Calculated properties

Task: estimate the r2SCAN+rVV10 result for rhombohedral Nb2BiNaS4 in R-3m.
Answer: formation energy per atom -1.2 eV/atom

Q: What does DFT-r2SCAN give for Ga3Al2SiSb4 in P1?
A: The formation energy per atom is -0.1 eV/atom.

Q: What does G₀W₀@r2SCAN (with r2SCAN's spin-orbit coupling added) give for cubic potassium tetraselenoantimonate in I-43m?
A: The calculated smallest direct gap from G0W0 with spin-orbit coupling is 3.11 eV and the calculated difference between the direct and fundamental band gaps (G0W0+SOC) is 0.00 eV.

Task: estimate the r2SCAN+rVV10 result for Rb2GeTeSe2 in C2/m.
Answer: theoretical density 4.11 g/cm³, energy above the convex hull of competing phases 4 meV atom⁻¹ and atomization energy per atom 3.21 eV/atom

Q: What does r2SCAN+rVV10 give for monoclinic K3P4F3 in P2/m?
A: The formation energy per atom is -1.7 eV/atom.

Task: estimate the DFT-r2SCAN result for orthorhombic Al2PtMg in Cmcm.
Answer: calculated energy gap 0.0 eV

Q: What does DFT-HSE06 give for PbSb2O6-type CaSb2O6 in P-31m?
A: The magnetic moment is 0.0 μB/atom.

Q: What does DFT-r2SCAN give for tetragonal MgCs4Br6 in P4/mnc?
A: The cell volume per atom is 42 Å³/atom.

Q: What does r2SCAN+rVV10 give for monoclinic W2O2Cl3F in Cm?
A: The theoretical density is 5.98 g/cm³, the atomization energy per atom is 5.14 eV/atom and the electronic density of states at the Fermi level N(EF) is 0.263 per eV per atom.

Task: estimate the DFT-r2SCAN result for Li3La in Cmcm.
Answer: magnetic moment 0.0 μB/atom

Task: estimate the r2SCAN, from the optical spectrum result for tetragonal Pt5Zr2Sc2Li2 in I4/mmm.
Answer: Drude plasma frequency 4.59 eV

Task: estimate the DFT-PBEsol result for orthorhombic Al2IrMg in Cmcm (wavelength: 532, thickness: 10).
Answer: minimum plasma energy over polarizations 2.86 eV, optical reflectance for 532 nm light 54 %, plasmonic figure of merit −ε′/ε″ at 532 nm 0.25, lightness index L* 80, red–green coordinate a* 3 and b* 8

Task: estimate the DFT-r2SCAN result for zinc-blende gallium nitride in F-43m (temperature: 300).
Answer: lattice contribution to the c-axis thermal conductivity at 300 K from Boltzmann transport theory at the r2SCAN level 223.96 W/(m·K)
Measurements on GaN (P63mc) find a thermal conductivity of 200 W/(m K) (along c).

Q: What does anisotropic Eliashberg theory in PBEsol give for tetragonal Pt3SrAs in P4mm?
A: The Tc (aniso. Eliashberg) is 6.3 K.

Task: estimate the DFT-r2SCAN result for orthorhombic PtBa2Ge3 in Imm2.
Answer: formation energy per atom -0.7 eV/atom

Q: What does r2SCAN+rVV10 give for Rb2SnCl6 in Fm-3m?
A: The calculated energy gap is 2.9 eV.
When Rb2SnCl6 (Fm-3m) is measured, the optical gap is 4.42 eV (powder, diffuse reflectance).

Task: estimate the DFT-r2SCAN result for orthorhombic Ir5Lu6Li25 in Pmm2.
Answer: formation energy per atom -0.3 eV/atom

Q: What does r2SCAN+rVV10 give for orthorhombic SrSbO2Cl in Cmcm?
A: The calculated energy gap is 3.6 eV.

Task: estimate the r2SCAN+rVV10 result for monoclinic ScBaTlBr6 in Pc.
Answer: calculated energy gap 3.2 eV

Task: estimate the DFT-r2SCAN result for orthorhombic Rh2YLu in Amm2.
Answer: theoretical density 9.60 g/cm³, energy above the convex hull of competing phases 115 meV atom⁻¹, atomization energy per atom 5.66 eV/atom and electronic density of states at the Fermi level N(EF) 0.18 per eV per atom

Q: What does DFT-r2SCAN give for ZrV2H3 in R-3m?
A: The cell volume per atom is 10 Å³/atom.

Q: What does r2SCAN+U give for NiCoMn2O6 in R3?
A: The cell volume per atom is 10 Å³/atom.

Task: estimate the DFT-r2SCAN result for orthorhombic sodium orthoniobate in Pmn21.
Answer: formation energy per atom -2.4 eV/atom

Task: estimate the r2SCAN+rVV10 result for trigonal Bi2YLi2 in P-3m1.
Answer: photon-energy span of the optically clear window above the lowest-lying plasmon mode 0.00 eV, spectral bandwidth of optical hyperbolicity 0.00 eV, C* value in CIELAB colour space 5, lightness index L* 64, red–green coordinate a* -3 and b* 4

Task: estimate the DFT-PBEsol result for Re2OsSi2 in I4/mmm.
Answer: cell volume per atom 13 Å³/atom

Task: estimate the DFT-r2SCAN result for orthorhombic FeScB2 in Pnma.
Answer: formation energy per atom -0.6 eV/atom

Task: estimate the DFT-r2SCAN result for orthorhombic Sc3As2S in Immm.
Answer: formation energy per atom -1.8 eV/atom

Q: What does evGW0 from r2SCAN give for chalcopyrite cadmium silicon phosphide?
A: The minimum vertical QP gap in eigenvalue-only self-consistent GW with fixed W (evGW0) is 2.22 eV.
In experiments on it, the smallest direct gap is 2.75 eV (chalcopyrite, 300 K, electroreflectance).

Q: What does r2SCAN+rVV10 give for rhombohedral Y4NaSe5 in R-3m?
A: The theoretical density is 5.32 g/cm³, the energy above the convex hull of competing phases is 9 meV atom⁻¹, the atomization energy per atom is 5.22 eV/atom and the electronic density of states at the Fermi level N(EF) is 0.39 per eV per atom.

Q: What does DFT-r2SCAN give for monoclinic CoSr2O3 in C2/m?
A: The m*_DOS,e is 4.99 m₀, the electron effective mass in the lightest direction is 1.31 m₀, the electron effective mass in the heaviest direction is 21.1 m₀, the energy of the next band above the CBM at the same k-point, relative to the CBM is 0.74 eV, the m*_DOS,h is 5.51 m₀ and the minimum eigenvalue of the hole effective-mass tensor is 4.33 m₀.

Task: estimate the r2SCAN+rVV10 result for trigonal Sc2SbCl2 in P-3m1.
Answer: magnetic moment 0.0 μB/atom

Q: What does DFT-r2SCAN give for cubic PdSr in Fm-3m?
A: The calculated energy gap is 0.0 eV.